Simulation summary

Formula & Space group & Case & Method & Remark & Result & experiment \\
\hline
WMoO5 & Amm2 & (010) surface, 7.5 Å film & DFT-PBEsol & - & work function 4.22 eV & - \\
ordered MoS$_{1.5}$Se$_{0.5}$ & P-6m2 & niobium substituting for molybdenum (NbMo) (site 1 of 3), substituted fraction x = 1/12 & DFT-PBEsol & doubtful: it includes the strain energy of another functional's geometry & substitution energy -0.51 eV & - \\
Bi$_{2}$O$_{2}$Se (101) surface & I4/mmm & film 11.1 angstroms in thickness & WC & - & calculated smallest direct gap 1.479 eV & - \\
copper rhodium sulfide CuRh$_{2}$S$_{4}$ & I4$_{1}$/amd & neutral sulfur-site vacancy (VS), cell size N$_{atoms}$ = 28 & DFT-PBEsol & - & mean outward shift of the defect site's first shell of neighbours 0.141 Å; largest shift of a host atom 0.463 Å & - \\
YInSc2N4 & Pmm2 & - & DFT (LDA) & doubtful & static permittivity 59.1 & - \\
SrFe2As2 & - & (101) film, about 8 Å thick & DFT (LDA) & doubtful & work function 3.71 eV & - \\
Bi$_{2}$SeTe$_{2}$ & R3m & two-dimensional crystal, N = 2 layers & PBE+D3 & doubtful & electron affinity 5.05 eV & - \\
CGeSi$_{2}$ & P-4m2 & - & DFT-r2SCAN & - & density of states within about 0.4 eV of the Fermi level 0.134 states/eV per atom & - \\
iron oxide Fe$_{2}$O$_{3}$ & R-3c & - & DFT-PBEsol & - & volume 8.5 Å³/atom & Fe2O3 (C2/c): volume = 10.07 Å³/atom (293 K, diffraction) \\
magnesium silicide Mg$_{2}$Si & Fm-3m & antimony substituting for magnesium (SbMg), substituted fraction x = 1/32 & PET-OMAD-S (machine-learned potential) & - & substitution energy 1.66 eV & - \\
LiMnPO4 & I-4 & (100) surface, 12.1 Å film & DFT (LDA) & - & net moment 0.71 μB/atom & - \\
barium magnesium lead antimonide BaMg$_{2}$PbSb & Pmm2 & - & PET-OMat-S (machine-learned potential) & - & volume 30.9 Å³/atom & - \\
trigonal GeSb$_{2}$Te$_{4}$ & - & two-dimensional crystal, 1 ML & DFT (LDA) & - & ionization energy 4.28 eV & - \\
RuIrCo$_{3}$ intermetallic & I4mm & (110) slab, film 5.5 angstroms in thickness & DFT-PBEsol & - & mean distance to the nearest neighbour 2.409 Å; distance between the film's outermost nuclei 3.664 Å; shortest distance between two atoms 2.327 Å & - \\
LaYSc2O6 & I-42m & - & MACE-MPA-0+D3(BJ) (machine-learned potential) & - & volume 12.8 Å³/atom & - \\
AlAsGaN (11-20) surface & P3m1 & film 5.3 angstroms in thickness & DFT-PBEsol & - & calculated smallest direct gap 0.826 eV & - \\
magnesium indium aluminum oxide MgInAlO$_{4}$ & Imma & neutral indium-site vacancy (VIn), cell size N$_{atoms}$ = 28 & DFT-PBEsol & - & net spin moment of the cell 3 μB; largest spin moment on one atom 0.334 μB & - \\
titanium tungsten chromium carbide TiWCr$_{2}$C$_{2}$ & P4mm & - & RPBE & doubtful: it includes the strain energy of another functional's geometry & energy of formation -0.29 eV/atom & - \\
Sr3CrN3 & P63/m & (0001) surface, 5.3 Å film & PET-OMat-S (machine-learned potential) & - & surface energy 0.45 J/m2 & - \\
ordered NiGe$_{0.25}$Si$_{0.75}$ & Amm2 & - & DFT-PBEsol & - & density of states within about 0.4 eV of the Fermi level 0.301 states/eV per atom & - \\
ordered Sn$_{0.25}$Si$_{0.75}$ & R-3m & aluminum substituting for tin (AlSn), substituted fraction x = 1/8 & r2SCAN+SOC & - & density of states within about 0.4 eV of the Fermi level 0.083 states/eV per atom & - \\
ordered Ge$_{0.5}$Si$_{0.5}$O$_{2}$ (010) surface & Cmmm & film 12.3 angstroms in thickness & DFT-PBE & - & calculated smallest direct gap 2.401 eV & - \\
potassium yttrium fluoride KYF$_{4}$ & R-3m & - & DFT-PBE & - & energy of formation -3.71 eV/atom & - \\
Cd2ZnS2Se & Imm2 & (100) surface, 6.1 Å film & HSE06@PBE & - & ionization energy 6.50 eV & - \\